DFT results

YAgTe2 (P3m1) by optB86b-vdW -> E_f -0.88 eV atom⁻¹
Bi2Se3 (#19) by r2SCAN+rVV10 -> relative Bi(s) contribution to the VB-edge states 8 %
beta-PdBi2 by r2SCAN+rVV10 -> E_f -0.17 eV atom⁻¹
Li2YInO4 (#119) by r2SCAN -> calculated band gap Eg 3.20 eV
Co3Fe2O8 (#166) by r2SCAN+U -> cell volume per atom 9.9 Å3/atom
Cs2NiSe4 (#12) by DD-r2SCANH with spin-orbit coupling -> calculated band gap Eg 1.63 eV
IrPS (#198) by r2SCAN -> E_f -0.87 eV atom⁻¹
HfZrCl8 (Pma2) by PBE -> net magnetic moment μ 0.00 Bohr magnetons per atom
ScNi4Sn (#216), double counting: fixed, kelvin: 600 by PBEsol+DMFT at 600 K with a fixed double counting, paramagnetic -> paramagnetic DMFT band gap 0.0 eV, mass enhancement m*/m from DFT+DMFT 1.4, linear specific-heat coefficient γ (DMFT, per f.u.) 15.6 mJ/(mol K²), largest long-lived local moment of the paramagnet along a single axis from dynamical mean-field theory 0.1 μ_B, largest single-axis instantaneous local moment from dynamical mean-field theory 1.01 μ_B
CoCr2Se4 (#227) by r2SCAN -> highest magnetic moment on any atom 2.83 μ_B, saturation magnetic polarisation Js 0.25 T, FM stabilisation energy against the most favourable competing order -38 meV per magnetic atom
NiAl2S4 (#156) by r2SCAN -> highest magnetic moment on any atom 1.35 μ_B, saturation magnetic polarisation Js 0.00 T, FM stabilisation energy against the most favourable competing order -178 meV per magnetic atom
RbPd2As2 (#139) by r2SCAN -> net magnetic moment μ 0.00 Bohr magnetons per atom
HoAu3 (#12) by r2SCAN -> cell volume per atom 19.5 Å3/atom [expt.: HoAu3 (Pmmn): volume 19.13 Å³/atom (diffraction)]
rhombohedral Bi2MnSe4 by r2SCAN+rVV10 -> net magnetic moment μ 0.00 Bohr magnetons per atom
Ba2SrPb2O7 (#9) by DD-r2SCANH with spin-orbit coupling -> calculated band gap Eg 1.99 eV
PNCl2 (Pna21) by r2SCAN+rVV10 -> maximum longitudinal piezoelectric constant e33 0.09 C/m², d33,max 5.7 pC/N, piezoelectric voltage coefficient g33 along the direction of its maximum 190.1 mV m/N, largest shear piezoelectric strain constant 6.3 pC/N, piezoelectric d coefficient for hydrostatic loading 7.2 pC/N, highest piezoelectric coupling k² for thickness-longitudinal vibration 1.7 %